Calculated properties

## W3SiGe5(0 1 0) slab [Fmm2], film thickness 14.1 Å
PBE results
surface energy σ: 1.6 J/m^2

## rock-salt LaAs [Fm-3m], (001) surface, 9.3 Å film
r2SCAN results
electron affinity (EA): 3.6 eV

## Zn3Mg2S3Se2(11-20) slab [R3m], film thickness 7.9 Å
PW91 results
theoretical minimum vertical band gap: 2.915 eV

## NiPtGe2(0 1 0) slab [P21/c], film thickness 8.9 Å
PET-OMat-S (machine-learned potential) results
surface energy σ: 0.9 J/m^2

## ε-iron monosilicide(0 0 1) slab, film thickness 4.4 Å
optB88-vdW results
remark: doubtful: it includes the strain energy of another functional's geometry
surface energy σ: 2.5 J/m^2

## InCr2(1 1 0) slab [I4/mmm], film thickness 4.3 Å
r2SCAN+rVV10 results
DOS near EF (about ±0.2 eV): 0.756 states/eV per atom

## Hf2CN(10-10) slab [P-3m1], film thickness 10.9 Å
PBEsol results
DOS near EF (about ±0.2 eV): 0.487 states/eV per atom

## B2 OsHf(1 1 0) slab, film thickness 9.1 Å
PBEsol results
mean nearest-neighbour (NN) spacing: 2.725 Å
separation of the film's two opposite outermost atomic planes: 6.850 Å
shortest interatomic distance: 2.660 Å

## Al2InN3(11-20) slab [P3m1], film thickness 8.1 Å
PET-OMat-S+D3(BJ) (machine-learned potential) results
surface energy σ: 1.9 J/m^2

## LiNbO3-type lithium metatantalate(11-20) slab, film thickness 10.4 Å
PBE results
E_vac − E_VBM: 6.6 eV

## half-Heusler NiLuSb
r2SCAN results
lattice parameter a: 6.233 Å
experiment: a = 6.226 Å (295 K, powder X-ray diffraction)

## InAgAu [R3m]
MACE-MPA-0 (machine-learned potential) results
V/N: 20 Å^3/atom